Calculated properties

crystal  space group  case  theory  remark  result  measured
InO3Sb  Pna2_1, no. 33  -  PBEsol  -  hole mass (harmonic mean over directions) 1.573 m_e; shear modulus (Hill average) 31.29 GPa; Young's modulus (Hill average) 84.67 GPa; Poisson's ratio (Hill average) 0.353; longitudinal speed of sound in a polycrystal 4.470 km/s  -
Ir3Rh  Pm-3m, no. 221  -  HSE06  -  density of states within about 0.2 eV of the Fermi level 0.802 states/eV per atom  -
SnSi7  P-4m2  +2.4% biaxial strain in the (001) plane, other dimensions held  r²SCAN  -  energy relative to the unstrained cell 15.23 meV/atom; mean in-plane stress, positive in tension 4.453 GPa  -
S2Se2SnV  P-3m1, no. 164  -  rVV10  -  volume 22.5 Å³/atom  -
AgMn2AlO4  I-42m  -  PBEsol  not the ground state  energy of formation -1.52 eV/atom  -
TiTa2W3  Cmm2  -  optPBE-vdW  -  theoretical band gap 0.00 eV  -
Al2As4In4NSb  Pm, no. 6  +1% uniaxial strain along [100]  PET-MAD-S 1.6 (machine-learned potential)  without LO-TO splitting  top optical phonon 488 cm-1  -
barium antimonate  Pbam, no. 55  -  PBEsol  -  static permittivity 15.2  -
Fe2Ni3Pd  P4/mmm, no. 123  -  EAM (force field)  doubtful: it relaxed to a cell whose proportions differ from the given one's by over 8%  lowest optical phonon at the zone centre (negative if imaginary) 96.38 cm⁻¹  -
Hg2STe  P3m1  -  HSE06  -  theoretical band gap 0.00 eV  -
strontium dialuminate  C2/c, no. 15  +2% uniaxial strain along [010]  r²SCAN  -  volume 13.2 Å³/atom  unstrained SrAl4O7 (C2/c): volume = 13.03 Å³/atom (diffraction)
BBaFO3Zn  P-6, no. 174  -  HSE06  -  theoretical smallest direct gap 6.098 eV  -